DFT results

| Compound | Symmetry | Case | Theory | Remark | Result | lab value |
|---|---|---|---|---|---|---|
| Mg3O7Zn4 | No. 8 | nitrogen incorporated on the oxygen sublattice (site 1 of 7), 7.14% N-doped | LDA | - | calculated largest spacing between adjacent energy levels near the Fermi level 1.343 eV; calculated energy gap between occupied and unoccupied states 0.000 eV | - |
| CoCu | No. 187 | (11-20) slab, 6.1 Å slab | PBEsol | - | density of states N(E) averaged over approximately E_F ± 0.2 eV 1.137 states/eV per atom; near-E_F spin polarization -71.90 %; largest atomic spin magnetic moment 1.811 Bohr magnetons | - |
| LaNaO6Zr2 | No. 44 | neutral sodium on the lanthanum site, 40-atom host supercell, chemical potentials taken from the elemental phases | MACE-MPA-0 (machine-learned potential) | - | ΔE_f 6.19 eV | - |
| CaSb2 (calcium diantimonide) | No. 11 | neutral calcium vacancy, calculated in a cell of 24 atoms | PW91 | - | density of states N(E) averaged over approximately E_F ± 0.4 eV 0.290 states/eV per atom | - |
| ordered Cd0.2Zn0.8S0.8Te0.2 | No. 8 | aluminum incorporated on the zinc sublattice (site 2 of 4), 1 in every 12 substituted | PW91 | doubtful | total spin magnetic moment of the cell 0.129 Bohr magnetons; largest atomic spin magnetic moment 0.011 Bohr magnetons | - |
| BaTeO3 | P21/m | (001) surface, 13.5 Å film | SCAN | - | calculated band-gap energy 3.01 eV | BaTeO3 (P21/m): optical gap = 3.8 eV (from a Tauc plot for direct transitions, at an unstated temperature, by diffuse reflectance, on a powder) |
| ordered Mg0.5Zn0.5Cl2 | No. 115 | selenium incorporated on the chlorine sublattice (next to 2 Zn), 6.25% Se-doped | r2SCAN+D3(BJ) | - | lattice constant a 3.766 Å; length of lattice vector c 10.52 Å; average of the 2 shortest interatomic distances from the doping site 2.392 Å; change in average atomic volume 1.324 % | - |
| HgPbSSe | No. 156 | - | WC | - | calculated band-gap energy 0.39 eV | - |
| NiPtRu2 | No. 47 | (110) slab, 6.5 Å slab | optB86b-vdW | doubtful: it includes the strain energy of another functional's geometry | surface energy σ 2.36 J/m2 | - |
| ordered CdSe0.5Te0.5 | No. 160 | arsenic incorporated on the tellurium sublattice, 1 in every 7 substituted | PBEsol | - | lattice constant a 4.388 Å; length of lattice vector c 21.81 Å; average of the 4 shortest interatomic distances from the doping site 2.562 Å; change in average atomic volume -1.805 % | - |
| CuAu-ordered GaAs0.5P0.5 | - | - | MACE-MPA-0 (machine-learned potential) | - | bulk elastic modulus 76 GPa | - |
| MnFeCo | I4mm | (100) surface, 7.0 Å film | PBEsol | - | density of states N(E) averaged over approximately E_F ± 0.2 eV 1.230 states/eV per atom; near-E_F spin polarization -3.48 % | - |
| ordered Cd0.5Zn0.5O | No. 123 | neutral zinc on the cadmium site, calculated in a cell of 32 atoms | LDA | doubtful | density of states N(E) averaged over approximately E_F ± 0.4 eV 0.040 states/eV per atom | - |
| thortveitite (scandium disilicate) | No. 12 | - | PBE | - | mean bond length at the Sc site for 6-fold coordination 2.139 Å | - |
| Cs2LiGaF6 | P-3m1 | neutral Cs vacancy, 30-atom cell | PBEsol | - | total spin magnetic moment of the cell 1 Bohr magnetons; largest atomic spin magnetic moment 0.061 Bohr magnetons | - |
| TaSe2 (tantalum diselenide) | - | free-standing 2D crystal | PBEsol | - | workfunction 5.44 eV | - |
| AlC4SiTa6 | No. 187 | - | r²SCAN | - | density of states N(E) averaged over approximately E_F ± 0.4 eV 0.311 states/eV per atom | - |
| aktashite (As4Cu6Hg3S12) | - | - | LDA | - | calculated largest spacing between adjacent energy levels near the Fermi level 0.497 eV; calculated energy gap between occupied and unoccupied states 0.497 eV | - |
| In3PAsSb | Imm2 | (100) surface, 10.9 Å film | PBEsol | - | EA 4.17 eV | - |
| FeCoNi | Imm2 | (010) surface, 3.5 Å film | LDA | - | net magnetization 1.66 Bohr magnetons per atom | - |
| Ag5Zn8 | I-43m | Cd substituting for Zn (12-fold site), 1 in 16 | PBEsol | - | substitutional energy 0.13 eV | - |
| coesite (silicon dioxide) | - | neutral oxygen vacancy (site 5 of 5), 24-atom simulation cell, O-rich chemical potentials | LAK | doubtful: it includes the strain energy of another functional's geometry | ΔE_f 5.92 eV | - |
| ordered Al0.5Ga0.5N | No. 8 | - | PW91 | - | calculated band-gap energy 2.93 eV | - |
| InGaTe2 | R-3m | - | PBEsol | - | lattice constant a 4.262 Å; length of lattice vector c 20.48 Å | - |
| Bi4LaLi6Y | No. 10 | selenium incorporated on the bismuth sublattice (next to 2 La, 7 Li and 1 Y), 1 in every 8 substituted | PBEsol | doubtful: it includes the strain energy of another functional's geometry | substitutional energy -1.19 eV | - |
| CdHg2Zn3Se3Te3 | P31m | - | revPBE | - | bulk elastic modulus 38 GPa | - |
| rock-salt lithium fluoride | - | (001) slab, 17.6 Å slab | LDA | - | mean nearest-neighbour (NN) spacing 1.944 Å; height difference between the highest and lowest nuclei in the film 15.66 Å; separation of the closest pair of atoms 1.917 Å | - |
| delafossite CuLaO2 | No. 166 | neutral interstitial copper, -1.5% biaxial epitaxial strain on (0001) (ordered-phase indexing), 28-atom simulation cell | r²SCAN | - | total spin magnetic moment of the cell 1 Bohr magnetons; largest atomic spin magnetic moment 0.092 Bohr magnetons | - |
| ordered WGe0.5Si1.5 | No. 38 | (010) slab, 6.9 Å slab | rSCAN | doubtful | density of states N(E) averaged over approximately E_F ± 0.2 eV 0.586 states/eV per atom | - |
| rock-salt silver(I) chloride | - | (001) slab, 14.0 Å slab | PBEsol | - | ionization potential (IP) 5.26 eV | AgCl (Fm-3m): ionisation energy = 7.55 eV (UPS) |
| AuFeTe2 | No. 164 | (10-10) slab, 14.3 Å slab | PBEsol | doubtful | surface energy σ 0.61 J/m2 | - |
| beta-GaInO3 | - | (100) slab, 6.5 Å slab | MACE-MPA-0 (machine-learned potential) | - | surface energy σ 0.38 J/m2 | - |